Computed values

Task: estimate the r²SCAN+U result for erbium nickelate perovskite (P21/c).
Answer: volume per atom 10.4 A^3/atom
In the lab, it shows a volume of 10.52 Å³/atom (diffraction).

Task: estimate the r²SCAN+U result for IrNiZn2O6 (P21/c).
Answer: volume per atom 10.1 A^3/atom